{"formula": "Ga4NAs2P", "sg": "R3m, #160", "case": "at 7.5 gigapascals", "xc": "PET-OMAD-S (machine-learned potential)", "V/N [A^3/atom]": 18}
{"formula": "TaAl8 intermetallic", "sg": "I4/mmm, #139", "xc": "DFT-PBEsol", "V/N [A^3/atom]": 16}
{"formula": "MnFe2Co4Pt2", "sg": "P3m1", "case": "+1% biaxial strain in the (0001) plane", "xc": "DFT-PBEsol", "V/N [A^3/atom]": 12}
{"formula": "scheelite VScO4", "case": "under uniaxial strain of -0.8% in the [110] direction", "xc": "DFT-PBEsol", "V/N [A^3/atom]": 10, "experiment": "unstrained VScO4 (I41/amd): volume 11.79 Å³/atom (296 K, diffraction)"}
{"formula": "Na6ZnSn2 intermetallic", "sg": "C2/m, #12", "xc": "DFT-r2SCAN", "V/N [A^3/atom]": 28, "experiment": "volume 28.26 Å³/atom (293 K, diffraction)"}
{"formula": "Hf2PtTe6 (hafnium platinum telluride)", "sg": "R-3, #148", "xc": "rev-vdW-DF2", "V/N [A^3/atom]": 29}
{"formula": "Zr8W", "sg": "I4/mmm", "xc": "DFT-HSE06", "V/N [A^3/atom]": 22}
{"formula": "AlB2-type VB2", "sg": "P6/mmm", "xc": "DFT-r2SCAN", "V/N [A^3/atom]": 8, "experiment": "volume 7.82 Å³/atom (diffraction)"}
{"formula": "ZrNb3CrN5 (zirconium niobium chromium nitride)", "sg": "Imm2, #44", "xc": "DFT-r2SCAN", "V/N [A^3/atom]": 11}
{"formula": "Zr6AuSn intermetallic", "sg": "Pm-3, #200", "xc": "DFT-r2SCAN", "V/N [A^3/atom]": 22}
{"formula": "rhombohedral CuLaO3", "case": "under biaxial strain of -0.5% in the (0001) plane", "xc": "DFT-PBEsol", "V/N [A^3/atom]": 11, "experiment": "unstrained CuLaO3 (R-3c): volume 11.54 Å³/atom (diffraction)"}
{"formula": "Ca2Sc3O6", "sg": "C2/m", "xc": "DFT-HSE06", "V/N [A^3/atom]": 13}
{"formula": "Hg3S2Se", "sg": "R3m", "xc": "DFT-r2SCAN", "V/N [A^3/atom]": 27}
{"formula": "CdZn2Te3 (cadmium zinc telluride)", "sg": "P3m1, #156", "xc": "DFT-HSE06", "V/N [A^3/atom]": 31}
{"formula": "Cs2PdTeO6", "sg": "P-3m1", "xc": "DFT-r2SCAN", "V/N [A^3/atom]": 19}
{"formula": "CBr3F3Ge", "sg": "C2/m, #12", "case": "at 1 gigapascals", "xc": "HSE06+D3", "V/N [A^3/atom]": 23}